Simulation summary

compound  symmetry  experiment  functional  V/N [Å³ per atom]
monoclinic Cu2Ag2Sn  P21/m, monoclinic  -  r2SCAN+rVV10  16
rhombohedral Li6Ca2SnS6  R-3, rhombohedral  -  r2SCAN meta-GGA  19
orthorhombic LuNi2Cu2Al  Cmmm, orthorhombic  -  r2SCAN meta-GGA  14
HfMn2Co4Si  P4/mmm  -  r2SCAN meta-GGA  12
cubic Ni2BeSi  Fm-3m, cubic  -  r2SCAN meta-GGA  10
trigonal Bi2Sn2Se5  P-3m1, trigonal  -  r2SCAN meta-GGA  29
rhombohedral SrCaOs6Pt2Sb24  R-3, rhombohedral  -  r2SCAN meta-GGA  24
YIr  Cmcm  YIr (Pm-3m): volume 19.65 Å³/atom (diffraction)  r2SCAN meta-GGA  22
triclinic NH4Zn4RhZr3F24  P1, triclinic  -  r2SCAN+rVV10  13
AgGa3  Pmm2  -  r2SCAN+rVV10  18
rhombohedral LuFe3CoAs12  R-3, rhombohedral  -  r2SCAN meta-GGA  16
monoclinic CsNi2P2  C2/m, monoclinic  -  r2SCAN meta-GGA  21
cubic Zn8TeSe7  F-43m, cubic  -  r2SCAN meta-GGA  23
rhombohedral KTa(BO3)2  R-3, rhombohedral  -  r2SCAN meta-GGA  13
cubic ZrOS  P213, cubic  volume 15.40 Å³/atom (diffraction)  HSE06 hybrid DFT  15
orthorhombic Cs8AlO4  Ibam, orthorhombic  -  r2SCAN meta-GGA  50